compound & symmetry & case & functional & result & measured \\
\hline
Ba3InSe4Cl & I4/mcm & - & r²SCAN+rVV10 & lowest optical vibration 19 cm⁻¹; top vibration frequency 263 cm⁻¹ & - \\
ScNiP & P-62m & - & r2SCAN & density 5.37 g/cm³; cohesive energy 5.25 eV/atom; states at Fermi level 0.322 per eV per atom & - \\
Cs2RbBiF6 & Fm-3m & - & HSE06 & theoretical least direct gap 6.29 eV & - \\
LaHCl & P4/nmm & - & r2SCAN & density 5.00 g/cm³; energy above competing phases 120 meV/atom; cohesive energy 4.06 eV/atom; states at Fermi level 0.42 per eV per atom & - \\
β-InCl & Cmcm & - & r²SCAN+rVV10 & volume 31.8 Å³ per atom & InCl (P213): volume 29.56 Å³/atom (diffraction) \\
Li2Ga & Cmcm & - & r2SCAN & magnetic moment 0.00 μB per atom & - \\
SnGe2O6 & P-31m & - & r2SCAN & volume 10.1 Å³ per atom & - \\
Na3HoCl6 & R-3 & spin-unpolarized & r2SCAN & density 2.79 g/cm³ & - \\
LaNiGe & P-6m2 & - & r2SCAN & magnetic moment 0.00 μB per atom & - \\
CdTaS2 & P63/mmc & - & r2SCAN & formation energy -0.93 eV per atom & - \\
Rb2ZnTe4 & Cmcm & - & r²SCAN+rVV10 & volume 35.8 Å³ per atom & - \\
ZrBe2H2 & P-3m1 & - & r2SCAN & formation energy -0.32 eV per atom & - \\